DFT results

compound  symmetry  case  experiment  functional  result
Ta4GaTe4Se4  F-43m  -  volume = 24.51 Å³/atom (295 K, diffraction)  MACE-MPA-0 (machine-learned potential)  cell volume per atom 25.8 Å3/atom
SnMoSe4  P-6m2  (0001) plane strained biaxially by +2.25%  -  rev-vdW-DF2  length of lattice vector a 3.599 angstrom; lattice constant c 12.55 angstrom; theoretical density 6.257 g/cm³; mean nearest-neighbour distance 2.671 angstrom; shortest center-to-vertex distance in the Mo coordination polyhedron 2.612 angstrom; longest Mo–neighbour distance in the first coordination sphere 2.612 angstrom
inverse perovskite Ti3InC  -  -  -  DFT-PBEsol  lowest zone-centre optic mode frequency (negative when imaginary) 168.8 cm-1
Fe  I4/mmm  uniaxial strain ε = +0.8% along [100]  unstrained Fe (γ (fcc), Fm-3m): ordered moment = 0.7 μB (for Fe, approximate, metastable γ-Fe at low temperature)  DFT-PBE  electronic DOS in a window of about ±0.4 eV centered on the Fermi energy 1.311 states/eV per atom; largest local magnetic moment (spin contribution) 1.569 μ_B; E_strained − E_unstrained 1.052 meV/atom; uniaxial stress σ (positive in tension) 3.966 GPa